indium beta-alumina (InAl11O17), +2% biaxial strain in the (10-10) plane; PET-OMat-S (machine-learned potential); ΔE vs. the undeformed cell 7.756 meV per atom; average in-plane normal stress (+ tensile, − compressive) 5.526 GPa
monoclinic carbon dioxide (CO2) (No. 15); PET-OMAD-S+D3(BJ) (machine-learned potential); V/N 16 Å³ per atom [expt.: CO2 (Pa-3): volume 14.82 Å³/atom (150 K, diffraction)]
orthorhombic Au2GaSn2 (No. 36), -1.2% uniaxial strain along [010]; r2SCAN; V/N 24 Å³ per atom
orthorhombic Fe3Ni (No. 65); LDA (remark: doubtful: it includes the strain energy of another functional's geometry); heat of formation 0.0 eV/atom
Mg3Cu4Al (I4/mmm); r2SCAN+SOC (remark: doubtful: it includes the strain energy of another functional's geometry); heat of formation -0.1 eV/atom
trigonal NbTi2SSe5 (No. 156), +1% biaxial strain in the (0001) plane; r2SCAN+rVV10; ε_⊥ (normal to the (0001) plane) -0.535 %
tetragonal Sc3IrZn2 (No. 123); PET-OMat-S (machine-learned potential); heat of formation -0.6 eV/atom
orthorhombic CaMg2S3 (No. 71); DD-r2SCANH; theoretical bandgap 4.8 eV
monoclinic ordered Ba1.5Sr1.5Sn0.5Ge1.5Pb (No. 5); rev-vdW-DF2; theoretical bandgap 0.0 eV
rhombohedral CAl4Cl6O (No. 160), at 1 GPa; rMS-RPBEl (remark: doubtful); hole conductivity effective mass (directional harmonic mean) 1.545 m_e
tetragonal ordered Ga0.2Al0.8P0.8As0.2 (No. 82); MACE-MPA-0 (machine-learned potential); V/N 21 Å³ per atom
cubic HfSi3C4 (No. 215), Imm2 order with 50% unlike pairs; AK13; CBM effective mass 0.48 m_e